LaBr2I (R-3m) by PET-OMAD-S+D3(BJ) (machine-learned potential) (remark: without LO-TO splitting) -> highest-frequency Γ mode without LO–TO splitting 170 1/cm
La2Si2O7 (C2/m) by MACE-MPA-0+D3(BJ) (machine-learned potential) (remark: without LO-TO splitting) -> highest-frequency Γ mode without LO–TO splitting 1001 1/cm
La2LiCuZn4 (Amm2) by PET-MAD-S 1.6 (machine-learned potential) (remark: without LO-TO splitting) -> highest-frequency Γ mode without LO–TO splitting 385 1/cm
Ag2CdSnS4 (Pm), +4.5% uniaxial strain along [100], other dimensions held by DFT-PBEsol (remark: without LO-TO splitting) -> highest-frequency Γ mode without LO–TO splitting 324 1/cm
Sn4SSeTe2 (R3m), biaxially strained by +3.6% in the (11-20) plane, cell otherwise fixed by PET-OMat-S (machine-learned potential) (remark: doubtful: the cells may differ in a second way, such as a distortion that only some of them made, so their differences needn't come from the stated change; without LO-TO splitting) -> highest-frequency Γ mode without LO–TO splitting 182 1/cm
Sc2In2BN5 (R3m) by DFT (r2SCAN) (remark: without LO-TO splitting) -> highest-frequency Γ mode without LO–TO splitting 718 1/cm
ScTiSi (P4/nmm) by PET-OMat-S (machine-learned potential) (remark: without LO-TO splitting) -> highest-frequency Γ mode without LO–TO splitting 313 1/cm
MgY2Te4 (R-3m), on the lattice of MgBi2Te4 by HSE06+D3 (remark: without LO-TO splitting) -> highest-frequency Γ mode without LO–TO splitting 239 1/cm
Sn3SiGe4 (Cm), +3% uniaxial strain along [001] by GFN1-xTB (tight binding) (remark: without LO-TO splitting) -> highest-frequency Γ mode without LO–TO splitting 303 1/cm
SiP (P-3m1) by rVV10 (remark: without LO-TO splitting) -> highest-frequency Γ mode without LO–TO splitting 534 1/cm [experimental value: SiP (Cmc21): highest zone-centre phonon = 554 cm⁻¹ (polarised Raman)]
D022 VPd3 by vdW-DF2 (remark: without LO-TO splitting) -> highest-frequency Γ mode without LO–TO splitting 187 1/cm
ZrTe2 (R-3m), biaxially strained by +1% in the (0001) plane, cell otherwise fixed by r2SCAN+D3(BJ) (remark: without LO-TO splitting) -> highest-frequency Γ mode without LO–TO splitting 211 1/cm
LaPtIn3 (I4mm), biaxial ε_∥ = +1%, (001) plane by DFT (r2SCAN) (remark: without LO-TO splitting) -> highest-frequency Γ mode without LO–TO splitting 189 1/cm
stannite Cu2ZnGeS4 (I-42m), +1.6% uniaxial strain along [001] by HISS (remark: without LO-TO splitting) -> highest-frequency Γ mode without LO–TO splitting 407 1/cm
Co4CuAgAl2 (Cmmm), biaxial ε_∥ = +4.5%, (001) plane by EAM (force field) (remark: without LO-TO splitting) -> highest-frequency Γ mode without LO–TO splitting 342 1/cm
Ni5Al3 (Cmmm) by hybrid DFT (HSE06) (remark: without LO-TO splitting) -> highest-frequency Γ mode without LO–TO splitting 405 1/cm
InGa3AlN5 (Imm2) by DFT-PBEsol (remark: without LO-TO splitting) -> highest-frequency Γ mode without LO–TO splitting 729 1/cm
Ti3MoIr2 (Cmmm), +0.5% biaxial strain in the (001) plane by hybrid DFT (HSE06) (remark: without LO-TO splitting) -> highest-frequency Γ mode without LO–TO splitting 306 1/cm
SrSn2Te3 (P-3m1) by rev-vdW-DF2 (remark: without LO-TO splitting) -> highest-frequency Γ mode without LO–TO splitting 140 1/cm
ScIrSn (F-43m) by rev-vdW-DF2 (remark: without LO-TO splitting) -> highest-frequency Γ mode without LO–TO splitting 218 1/cm
LiNbO2 (P63/mmc), +1% biaxial strain in the (10-10) plane by DFT (r2SCAN) (remark: without LO-TO splitting) -> highest-frequency Γ mode without LO–TO splitting 707 1/cm
V2Se (P4/nmm) by r2SCAN+D3(BJ) (remark: without LO-TO splitting) -> highest-frequency Γ mode without LO–TO splitting 335 1/cm
MoPd3 (I4/mmm) by hybrid DFT (HSE06) (remark: without LO-TO splitting) -> highest-frequency Γ mode without LO–TO splitting 230 1/cm
MgNb2O6 (P21/c) by DFT (r2SCAN) (remark: without LO-TO splitting) -> highest-frequency Γ mode without LO–TO splitting 865 1/cm [experimental value: MgNb2O6 (Pbcn): highest zone-centre phonon = 906.8 cm⁻¹ (powder, doped, Raman)]